DFT results

HSE06 hybrid DFT gives Nb2Sr4O9 (P63/m) (remark: without LO-TO splitting) a maximum zone-center phonon frequency (no LO-TO splitting) of 820 1/cm. r2SCAN meta-GGA predicts that ZnCu2SiSe2S2 (Pmn21) (remark: without LO-TO splitting) has a maximum zone-center phonon frequency (no LO-TO splitting) of 469 1/cm. HSE06 hybrid DFT predicts that NdZn3P3 (P63/mmc) (remark: without LO-TO splitting) has a maximum zone-center phonon frequency (no LO-TO splitting) of 354 1/cm. HSE06 hybrid DFT gives Sr5W3O14 (Cc) (remark: without LO-TO splitting) a maximum zone-center phonon frequency (no LO-TO splitting) of 977 1/cm. r²SCANh predicts that chalcopyrite BeSiP2 (remark: without LO-TO splitting) has a maximum zone-center phonon frequency (no LO-TO splitting) of 601 1/cm. r2SCAN meta-GGA predicts that MgHfN2 (I41/amd) (remark: without LO-TO splitting) has a maximum zone-center phonon frequency (no LO-TO splitting) of 577 1/cm. r2SCAN meta-GGA predicts that beta-Si3N4 (P63/m) (remark: without LO-TO splitting) has a maximum zone-center phonon frequency (no LO-TO splitting) of 1069 1/cm. In experiments on Si3N4 (P63/m), the highest zone-centre phonon is 1045 cm⁻¹ (beta, ceramic, 300 K, micro-Raman). HSE06 hybrid DFT gives Ag2S3 (C2/c) (remark: without LO-TO splitting) a maximum zone-center phonon frequency (no LO-TO splitting) of 493 1/cm. PBE0 predicts that orthorhombic NaTaO3 (Pnma) (remark: without LO-TO splitting) has a maximum zone-center phonon frequency (no LO-TO splitting) of 967 1/cm. PBE0 predicts that silver tetrafluoroaurate (AgAuF4) (I4/mcm) (remark: without LO-TO splitting) has a maximum zone-center phonon frequency (no LO-TO splitting) of 580 1/cm. r²SCANh gives Li2CdGeO4 (Pmn21) (remark: without LO-TO splitting) a maximum zone-center phonon frequency (no LO-TO splitting) of 790 1/cm. r²SCAN+U gives Cr3FeMn2O8 (R-3m) (remark: without LO-TO splitting) a maximum zone-center phonon frequency (no LO-TO splitting) of 664 1/cm. r2SCAN meta-GGA predicts that V2NiTe2O10 (P-1) (remark: without LO-TO splitting) has a maximum zone-center phonon frequency (no LO-TO splitting) of 891 1/cm. r2SCAN meta-GGA gives hexagonal lithium peroxide (remark: without LO-TO splitting) a maximum zone-center phonon frequency (no LO-TO splitting) of 835 1/cm. In experiments on it, the highest zone-centre phonon is 790 cm⁻¹ (powder, Raman). PBE0 predicts that strontium scandate (SrSc2O4) (Cmcm) (remark: without LO-TO splitting) has a maximum zone-center phonon frequency (no LO-TO splitting) of 671 1/cm. r2SCAN meta-GGA predicts that MnK3O3 (P21/c) (remark: without LO-TO splitting) has a maximum zone-center phonon frequency (no LO-TO splitting) of 654 1/cm. r2SCAN meta-GGA gives Nb4ZnLi2O12 (P1) (remark: without LO-TO splitting) a maximum zone-center phonon frequency (no LO-TO splitting) of 895 1/cm. r²SCANh gives ScRhTe (F-43m) (remark: without LO-TO splitting) a maximum zone-center phonon frequency (no LO-TO splitting) of 229 1/cm. PBE0 gives BaRb2O2 (P21/c) (remark: without LO-TO splitting) a maximum zone-center phonon frequency (no LO-TO splitting) of 436 1/cm. r²SCAN+U gives NiZnLa2O6 (R-3) (remark: without LO-TO splitting) a maximum zone-center phonon frequency (no LO-TO splitting) of 659 1/cm. r²SCANh predicts that tetragonal cesium azide (remark: without LO-TO splitting) has a maximum zone-center phonon frequency (no LO-TO splitting) of 2117 1/cm. In experiments on CsN3 (I4/mcm), the highest zone-centre phonon is 2022 cm⁻¹ (azide antisymmetric stretch (nu3), infrared active). HSE06 hybrid DFT gives kesterite-type ZnAg2GeS4 (remark: without LO-TO splitting) a maximum zone-center phonon frequency (no LO-TO splitting) of 381 1/cm. r²SCAN+U predicts that Fe15O16 (P1) (remark: without LO-TO splitting) has a maximum zone-center phonon frequency (no LO-TO splitting) of 610 1/cm. r2SCAN meta-GGA predicts that Al2MgSiN4 (Pmn21) (remark: without LO-TO splitting) has a maximum zone-center phonon frequency (no LO-TO splitting) of 890 1/cm.